Simulation summary

Calculations on half-Heusler ScNiBi (F-43m) (-2.4% biaxial strain in the (001) plane) with PBE (remark: doubtful: the gap is so narrow that the bands may be crossed or inverted) yield a theoretical band gap of 0.12 eV. Calculations on Sn4ZnS5 (I4/mmm) (on the lattice of Sn4ZnSe5) with HSE06 yield a theoretical band gap of 1.24 eV. Calculations on lutetium (#194) (pressurized to 2 GPa) with vdW-DF2 yield a theoretical band gap of 0.00 eV. Measurements on Lu (P63/mmc) at ambient pressure find a band gap of 0 eV (a metal, no gap). With PBEsol, we obtain for ScBi2AlO6 (R3) (+2% biaxial strain in the (0001) plane) a theoretical band gap of 2.88 eV. Calculations on a sheet of Al4TeSe2S (in-plane uniaxial ε = +4%, ⊥ shortest lattice translation) with PBE0@PBE yield a theoretical band gap of 2.72 eV. With PBE0@PBE, we obtain for ordered Hg0.5Mg0.5S (#156) (+2% [0001] uniaxial strain, lateral dimensions fixed) a theoretical band gap of 2.30 eV. With rev-vdW-DF2, we obtain for the magnesium tin oxide MgSnO2 (#99) (lattice fixed to that of CdSnO2) a theoretical band gap of 1.51 eV. Calculations on MgGeN2 (R3m) (at 5 GPa) with HSE06 yield a theoretical band gap of 1.56 eV. Experimentally, MgGeN2 (Pna21) has a band gap of 4.28 eV (film, optical transmittance). Calculations on the hafnium tungsten molybdenum oxide HfW2MoO8 (#10) with PBEsol yield a theoretical band gap of 0.00 eV. Calculations on MgCdZn2O4 (Pm) (+2.4% uniaxial strain along [010]) with HSE06@PBE yield a theoretical band gap of 2.32 eV. Calculations on SnMoSe2Te2 (#187) with rev-vdW-DF2 yield a theoretical band gap of 0.00 eV. With GW (G₀W₀@PBE), we obtain for InAlPAs (#25) a theoretical band gap of 1.57 eV. With HSE06, we obtain for a sheet of hafnium zirconium vanadium selenide HfZrVSe6 a theoretical band gap of 0.00 eV. Calculations on aluminum arsenide (#186) (lattice fixed to that of AlP) with r²SCAN yield a theoretical band gap of 2.06 eV. Measurements on unstrained AlAs (phase not stated) find a band gap of 2.24 eV (4 K). With GW (G₀W₀@PBE), we obtain for wurtzite boron arsenide (#186) a theoretical band gap of 1.73 eV. In the lab, BAs (cubic (zinc blende), F-43m) shows a band gap of 1.82 eV (single crystal, 300 K, UV-visible absorption). Calculations on ordered Cd0.5Zn0.5Se (#164) (lattice fixed to that of CdZnTe2) with HSE06 yield a theoretical band gap of 2.01 eV. Experimentally, unstrained Cd0.5Zn0.5Se (alloy, F-43m) has a band gap of 2.1 eV (experimental value quoted from Adachi's 2009 compilation). Calculations on a sheet of digallium tritelluride (lattice fixed to that of In2Te3) with PBEsol yield a theoretical band gap of 0.00 eV. With HSE06@PBE, we obtain for germanium(IV) nitride (#220) (-1.2% [110] uniaxial strain) a theoretical band gap of 3.34 eV. Calculations on the indium gallium arsenide In4Ga3As7 (#160) (R3m ordering, 29% unlike pairs) with r²SCAN yield a theoretical band gap of 0.00 eV. Calculations on the cesium potassium tin bromide CsKSn2Br6 (#123) with HSE06@PBE yield a theoretical band gap of 0.88 eV. Calculations on the magnesium tin oxide MgSn2O3 (#11) with HSE06@PBE yield a theoretical band gap of 1.99 eV. With r²SCAN, we obtain for PbSrHf2O6 (P4/mmm) a theoretical band gap of 3.71 eV. With PBE+D3(BJ), we obtain for AuTeI (#14) a theoretical band gap of 0.81 eV. When it is measured, the optical gap is 0.9 eV (approximate value, spectral reflectance). With HSE06, we obtain for a sheet of ZrSSe a theoretical band gap of 1.34 eV.